First-principles data

Formula & Symmetry & System & measured & Functional & Volume per atom [Å³/atom] \\
\hline
Mg2Cu & Fddd & - & volume = 18.22 Å³/atom (diffraction) & PBE & 18.2 \\
metaboric acid & Pna21 & - & HBO2 (P21/c): volume = 8.88 Å³/atom (diffraction) & r2SCAN & 6.8 \\
Ba4Co2Ga2O11 & R-3m & - & - & r2SCAN+U & 14.2 \\
Ir3LuB2 & P6/mmm & spin polarization neglected & - & r2SCAN & 13.2 \\
Ca2PI & R-3m & - & volume = 29.75 Å³/atom (diffraction) & HSE06 & 29.8 \\
CrRbCs2O4 & P21 & - & - & r2SCAN & 21.9 \\
PdSrTe & P63/mmc & - & - & PBE & 27.1 \\
ThSiO4 & I41/a & - & ThSiO4 (I41/amd): volume = 13.45 Å³/atom (diffraction) & HSE06 & 12.0 \\
Cs4Mn3Br12 & R-3m & - & - & r2SCAN+U & 33.8 \\
Cs2TiI2Br4 & I4/mmm & - & - & HSEsol & 36.5 \\
YLi4F7 & F-43m & - & - & PBE & 13.9 \\
NiMn2O4 & Fdd2 & - & NiMn2O4 (Fd-3m): volume = 10.77 Å³/atom (diffraction) & r2SCAN & 10.5 \\
TaLiO2F2 & I-4m2 & - & - & r2SCAN+rVV10 & 11.9 \\
Ca2Ge & Fm-3m & - & Ca2Ge (P63mc): volume = 31.39 Å³/atom (diffraction) & r2SCAN & 30.7 \\
sodium gallium hydride & Ama2 & - & NaGaH4 (Cmcm): volume = 13.32 Å³/atom (diffraction) & r2SCAN & 13.1 \\
YGdO3 & P3m1 & - & - & r2SCAN & 13.9 \\
PrRbSe2 & P63/mmc & - & PrRbSe2 (R-3m): volume = 32.34 Å³/atom (153 K, diffraction) & PBE & 33.9 \\
MnVB3 & Cmcm & - & - & r2SCAN & 8.0 \\
Na2VO2 & P-3m1 & - & - & r2SCAN & 13.8 \\
Zr4Ge3As & Pm-3m & - & - & PBE & 20.5 \\
Mn3FeIr6 & I4/mmm & - & - & r2SCAN & 13.7 \\
tetragonal sodium thioantimonate & P-421c & - & volume = 23.39 Å³/atom (diffraction) & PBE & 24.1 \\
MoCaCs2F6 & Fm-3m & - & - & r2SCAN & 17.6 \\
YNiPtSnSi & P4/nmm & - & - & r2SCAN & 18.1 \\